Simulation summary

compound, space group, system, theory, remark, calculated energy gap [eV], experiment
hexagonal CaH2, -, -, HSE06, -, 1.50, -
KScTe2, R-3m, start: r²SCAN, GW (G0W0@r²SCAN), -, 2.13, -
NaTaTe2, Cm, -, HSE06, -, 0.89, -
pyrochlore La2Hf2O7, Fd-3m, -, HSE06, -, 5.98, "La2Hf2O7 (pyrochlore, Fd-3m): optical gap 5.55 eV (film, indirect, annealed at 950 C, transmittance Tauc plot)"
Ba2LaN2, R-3m, -, rev-vdW-DF2, -, 0.00, -
ThSn2O4, I4/mmm, -, DD-r²SCANH with spin-orbit coupling, -, 2.43, -
La2Ru5B4, Fmmm, -, r²SCAN, -, 0.00, -
AgLuS2, I4_1md, -, HSE06, -, 1.90, -
HoOCl, P4/nmm, -, HSE06, 4f levels left out, 6.55, -
β-Ga2Se3, -, -, HSE06+D3, -, 2.19, "band gap 1.98 eV (β, 300 K, indirect, optical absorption)"
Li2WO4, Fd-3m, -, DD-r²SCANH with spin-orbit coupling, -, 8.01, "Li2WO4 (R-3): optical gap 4.1 eV (direct-transition Tauc fit, Kubelka-Munk Tauc plot)"
Ag3VS4, Pmn2_1, -, r²SCAN, -, 0.81, -
SrPbGaF7, C2/m, -, r²SCAN, -, 6.13, -
Cs2Te, Pnma, -, HSE06, -, 2.65, band gap 3.3 eV
YAgSe2, P2_12_12_1, -, HSE06, -, 1.99, -
Zr2CoAg2, I4/mmm, -, r²SCAN, -, 0.00, -
Na5Ba2Sb3, I4/mmm, -, r²SCAN, -, 0.91, -
Ir6Sn5B2, P-62m, -, LDA, -, 0.00, -
Fe2TiSi, Fm-3m, -, HSE06, -, 1.93, "Fe2TiSi (full Heusler L2_1, Fm-3m): band gap 0.4 eV (film, 300 K, optical absorption)"
ordered Mg0.5Zn0.5O, C2/m, -, HSE06, -, 4.04, "Mg0.5Zn0.5O (alloy): band gap 4.5 eV (film, metastable solid solution)"
LaBS3, Pna2_1, -, HSE06, -, 3.47, band gap 3.18 eV
ordered In0.5Al0.5O, I-42d, -, HSE06, -, 2.22, -
Cs3CdCl5, I4/mcm, -, r²SCAN+rVV10, -, 4.13, -
AcCuSe2, Pnma, -, r²SCAN, -, 0.91, -